Comparing methods with experiment: Debye temperature

### MgNi3C (Pm-3m)
| source | value | notes |
|---|---|---|
| LDA | 455 K | calculated |
| PBEsol | 450 K | calculated |
| PBE | 431 K | calculated |
| experiment | 280 K | cubic anti-perovskite |
| experiment | 284 K | calorimetric, T³ term of the low-temperature heat capacity |
| experiment | 287 K | cubic antiperovskite, ceramic, calorimetric, specific heat at 8 T |

### Ag5Pb2O6 (P-31m)
| source | value | notes |
|---|---|---|
| r²SCAN | 196 K | calculated |
| experiment | 186 K | hexagonal layered, Kagome silver layers, single crystal, calorimetric, specific heat |

### NdOs4Sb12 (Im-3)
| source | value | notes |
|---|---|---|
| r²SCAN | 287 K | calculated |
| experiment | 255 K | skutterudite, calorimetric, fit with separate Einstein term for Nd, specific heat fit |

### LuNi4P2 (P42/mnm)
| source | value | notes |
|---|---|---|
| r²SCAN | 439 K | calculated |
| experiment | 420 K | from the low-temperature heat capacity, on a polycrystal |
| experiment | 420.5 K | polycrystal, calorimetric, T^3 term of the heat capacity below 10 K |